At the HSEsol level, Nb2TiCrN4 (No. 10) shows a calculated band gap of 0.00 eV.

At the DFT-PBEsol level, La2FeAlO6 (No. 148) (-1.5% equibiaxial strain in (0001)) shows a mean in-plane stress, positive in tension of -5.623 GPa.

At the DFT-PBE level, Cs3CuF5 (P4/mbm) shows a volume of 23.8 Å³ per atom.

At the MACE-MPA-0 (machine-learned potential) level, TaSi (No. 194) (under 4.5 GPa) shows a volume of 20.2 Å³ per atom.

At the GFN1-xTB (tight binding) level, Ga2AlP3 (No. 186) shows an energy relative to the P3m1 order with 33% unlike pairs of -0.686 meV/atom.

In the lab, unstrained MnRh (Pm-3m) shows a volume of 14.10 Å³/atom (diffraction). According to revPBE, MnRh (No. 221) (-1% equibiaxial strain in (001)) has a volume of 14.2 Å³ per atom.

At the DFT-PBE level, Cu2AuIn (No. 216) (under 12 GPa) shows a density of states within about 0.2 eV of the Fermi level of 0.249 states/eV per atom and a mean Fermi velocity of 13.19 10⁵ m/s.

At the DFT-PBEsol level, MgCd2ZnTe4 (Pm) (at 6 GPa) shows a calculated band gap of 1.27 eV.

According to DFT-PBEsol, hexagonal LaCl3 (P63/m) (-0.8% biaxial strain in the (0001) plane) has a volume of 25.5 Å³ per atom.

According to DFT-PBEsol, CaBSiN (No. 129) has a formation energy of -0.66 eV per atom.

At the DFT-PBEsol level, CoAg3 (Pmm2) (+1.5% uniaxial strain along [100]) shows a net magnetic moment of 0.42 μB per atom.

According to DFT (LDA), WMo (Cmmm) has a density of states within about 0.2 eV of the Fermi level of 0.534 states/eV per atom.

At the PW91 level, Fe7W (No. 229) (under +1.5% shear between [110] and [001]) shows a density of states within about 0.2 eV of the Fermi level of 0.600 states/eV per atom, a spin polarisation near the Fermi level of -0.14 %, a largest spin moment on one atom of 2.433 μB, an energy relative to the unstrained cell of 1.039 meV/atom and a shear stress of 1.924 GPa.

At the PBE+D3(BJ) level, Sb2PI (No. 156) (under 4.5 GPa) shows a volume of 25.2 Å³ per atom.

According to DFT (LDA), Pb2FeCoO6 (No. 225) has a density of states within about 0.2 eV of the Fermi level of 0.614 states/eV per atom, a spin polarisation near the Fermi level of -11.59 % and a largest spin moment on one atom of 2.446 μB.

At the MACE-MPA-0 (machine-learned potential) level, ordered PdGe0.5Si0.5 (No. 11) (under +4.5% shear between [001] and [100]) shows an energy relative to the unstrained cell of 7.646 meV/atom and a shear stress of 3.488 GPa.

At the GLLB-SC level, Pb2ZrTiO6 (P4mm) (+2.4% biaxial strain in the (001) plane) (remark: doubtful) shows a mean electron effective mass of 1.15 electron masses.

According to HSE06@PBE, In6Ga2Se5S3 (No. 6) (-0.8% equibiaxial strain in (001)) has a calculated band gap of 1.40 eV.

According to DFT-PBE, HfGeSiO6 (No. 3) has a formation energy of -2.57 eV per atom.

In experiments on unstrained CsGeCl3 (R3m), the highest zone-centre phonon is 237 cm⁻¹ (powder, unpolarised Raman). At the DFT-PBE level, rhombohedral perovskite cesium germanium trichloride (-1.5% equibiaxial strain in (0001)) (remark: without LO-TO splitting) shows a highest zone-center phonon frequency of 225 cm⁻¹.

At the DFT-PBEsol level, Mg2NF (No. 160) (same cell size and shape as Co2NF) shows a mean distance to the nearest neighbour of 1.876 Å and a mean distance from the Mg site to its first shell of neighbours of 1.849 Å.

At the AM05 level, PbAl2SnO6 (Fm-3m) shows a density of states within about 0.2 eV of the Fermi level of 0.476 states/eV per atom.

At the DFT-PBE level, ordered Sc0.5In0.5N (No. 12) (uniaxial [001] strain of +1.2%) shows an energy relative to the unstrained cell of 1.291 meV/atom and a uniaxial stress, positive in tension of 2.937 GPa.

At the DFT-PBE level, Pd2Ni2GeSi (No. 187) shows a density of states within about 0.2 eV of the Fermi level of 0.596 states/eV per atom.

At the DFT-r2SCAN level, Ti2BiAlO6 (No. 123) (under 5 GPa) shows a change in volume of -2.481 %.

According to DFT-r2SCAN, Ta2NbMoP4 (No. 156) (+4.5% equibiaxial strain in (0001)) has a lattice constant a of 3.452 Å, a lattice constant c of 12.72 Å, a density of 8.538 g/cm³, a mean distance to the nearest neighbour of 2.542 Å, a shortest distance from Mo to its first shell of neighbours of 2.509 Å and a longest distance from Mo to its first shell of neighbours of 2.509 Å.

According to DFT-PBE, HfZr2O6 (P-3m1) (at 8 GPa) has a lattice constant a of 3.574 Å, a lattice constant c of 8.758 Å, a density of 7.830 g/cm³, a mean distance to the nearest neighbour of 2.185 Å, a shortest distance from Zr to its first shell of neighbours of 2.190 Å and a longest distance from Zr to its first shell of neighbours of 2.197 Å.

According to PET-OMat-S (machine-learned potential), ScTaInC (No. 187) has a lowest optical phonon at the zone centre (negative if imaginary) of 51.57 cm⁻¹.

At the DFT-PBE level, Pb2TiHfO6 (Pmm2) (remark: doubtful) shows a mean electron effective mass of 1.05 electron masses.

According to DFT (LDA), AlMoGeN (No. 187) (under 1.5 GPa) has a calculated band gap of 0.00 eV.

At the rev-vdW-DF2 level, WMoTe4 (Pm) (-2% biaxial strain in the (001) plane) shows a density of states within about 0.4 eV of the Fermi level of 0.290 states/eV per atom.

At the optB88-vdW level, ReMoS2Te2 (No. 156) (-1% equibiaxial strain in (0001)) shows a volume of 21.3 Å³ per atom.